Q: What does LDA give for CuNb (P6̄m2)?
A: The average DOS within approximately ±0.2 eV of the Fermi level is 0.758 states/eV per atom and the average v_F is 5.283 10⁵ m/s.

Q: What does LDA give for CNTaTi (R3m)?
A: The average DOS within approximately ±0.2 eV of the Fermi level is 0.322 states/eV per atom and the average v_F is 6.923 10⁵ m/s.

Q: What does PBEsol give for Cu₃Rb₂S₄ (Fmmm)?
A: The average DOS within approximately ±0.2 eV of the Fermi level is 0.869 states/eV per atom.

Q: What does PBEsol give for O₄SnW (Cmmm)?
A: The average DOS within approximately ±0.2 eV of the Fermi level is 0.434 states/eV per atom.

Q: What does PBE give for NV (P6₃mc)?
A: The average DOS within approximately ±0.2 eV of the Fermi level is 0.506 states/eV per atom, the average v_F is 2.179 10⁵ m/s and the relative energy E_rel (reference: P63/mmc structure) is 284.8 meV atom⁻¹.

Task: estimate the r2SCAN result for AuInO (P4/mmm).
Answer: average DOS within approximately ±0.2 eV of the Fermi level 0.319 states/eV per atom and average v_F 6.413 10⁵ m/s

Task: estimate the PBE result for bcc Fe.
Answer: average DOS within approximately ±0.2 eV of the Fermi level 0.969 states/eV per atom, average v_F 3.975 10⁵ m/s, spin polarisation near the Fermi level 46.42 % and largest on-site spin moment 2.166 μB
Experimentally, Fe (Im-3m) has an ordered moment of 2.2 μB (for Fe, neutron scattering).

Q: What does PBE give for ordered Sn₀.₅Si₁.₅GeC (Cm) (ε_biax = -1% in the (001) plane)?
A: The average DOS within approximately ±0.2 eV of the Fermi level is 0.106 states/eV per atom, the ΔE vs. the undeformed cell is 1.996 meV atom⁻¹ and the mean in-plane stress (negative in compression) is -1.901 GPa.

Q: What does PBE give for PTa (P6̄m2) (+2.4% biaxial strain in (0001), no Poisson relaxation)?
A: The average DOS within approximately ±0.2 eV of the Fermi level is 0.170 states/eV per atom, the average v_F is 3.875 10⁵ m/s, the ΔE vs. the undeformed cell is 21.99 meV atom⁻¹ and the mean in-plane stress (negative in compression) is 8.882 GPa.

Q: What does PBEsol give for CHf (P6₃/mmc) (fixed HfN cell)?
A: The average DOS within approximately ±0.2 eV of the Fermi level is 0.231 states/eV per atom.

Task: estimate the r2SCAN result for CHfNTi (R3m) (+1.5% [0001] uniaxial strain).
Answer: average DOS within approximately ±0.2 eV of the Fermi level 0.298 states/eV per atom, average v_F 6.722 10⁵ m/s, ΔE vs. the undeformed cell 3.436 meV atom⁻¹ and σ (uniaxial, tension positive) 6.718 GPa

Q: What does PBEsol give for Co₅Fe₄Ni (P4/mmm)?
A: The average DOS within approximately ±0.2 eV of the Fermi level is 0.880 states/eV per atom, the spin polarisation near the Fermi level is -65.45 % and the largest on-site spin moment is 2.677 μB.

Q: What does PBEsol give for CNb₂Si (R3̄m)?
A: The average DOS within approximately ±0.2 eV of the Fermi level is 0.674 states/eV per atom and the average v_F is 4.869 10⁵ m/s.

Task: estimate the PBEsol result for Co₂Ge₂Y (I4/mmm).
Answer: average DOS within approximately ±0.2 eV of the Fermi level 0.641 states/eV per atom, intraband plasma frequency ω_p (isotropic average) 3.847 eV, in-plane Drude plasma frequency 3.220 eV, unscreened plasma frequency along c 4.865 eV, orientationally averaged ρλ figure of merit 13.92 10⁻¹⁶ Ω m² and in-plane ρλ product 17.23 10⁻¹⁶ Ω m²

Task: estimate the PBE result for FeNiPt₂ (P4/mmm) (remark: not the ground state).
Answer: average DOS within approximately ±0.2 eV of the Fermi level 0.815 states/eV per atom, average v_F 3.508 10⁵ m/s, spin polarisation near the Fermi level -54.50 % and largest on-site spin moment 3.220 μB

Task: estimate the PBE result for Cu₃Ni₃Sn₂ (R3̄m) (under 15 GPa).
Answer: average DOS within approximately ±0.2 eV of the Fermi level 0.422 states/eV per atom

Task: estimate the PBEsol result for C₂HfTa (P4/mmm) (under 10 GPa).
Answer: average DOS within approximately ±0.2 eV of the Fermi level 0.267 states/eV per atom

Task: estimate the PBE+D3(BJ) result for 1T-TiSe2 (P-3m1) (at 4 GPa).
Answer: average DOS within approximately ±0.2 eV of the Fermi level 0.318 states/eV per atom and average v_F 4.655 10⁵ m/s

Q: What does PBE+D3(BJ) give for NbO₂ (R3̄m)?
A: The average DOS within approximately ±0.2 eV of the Fermi level is 0.858 states/eV per atom and the average v_F is 2.653 10⁵ m/s.

Q: What does LDA give for Au8S (F-43m) (at 4 GPa)?
A: The average DOS within approximately ±0.2 eV of the Fermi level is 0.140 states/eV per atom.

Q: What does PBE give for BBi₂Ga (P3m1)?
A: The average DOS within approximately ±0.2 eV of the Fermi level is 0.234 states/eV per atom and the average v_F is 4.358 10⁵ m/s.

Task: estimate the PBE result for Hf2CoRu3Si4 (C222).
Answer: average DOS within approximately ±0.2 eV of the Fermi level 0.448 states/eV per atom

Task: estimate the PBEsol result for L12 NbZn3 (Pm-3m).
Answer: average DOS within approximately ±0.2 eV of the Fermi level 0.340 states/eV per atom, average v_F 5.555 10⁵ m/s, arithmetic mean of the Voigt and Reuss shear moduli 80.90 GPa, isotropic Young's modulus in the Voigt–Reuss–Hill (VRH) scheme 203.3 GPa, single-crystal elastic constant C11 217.3 GPa and single-crystal elastic constant C12 100.2 GPa

Task: estimate the PBEsol+SOC result for MoTi (Cmmm).
Answer: average DOS within approximately ±0.2 eV of the Fermi level 1.207 states/eV per atom and average v_F 4.401 10⁵ m/s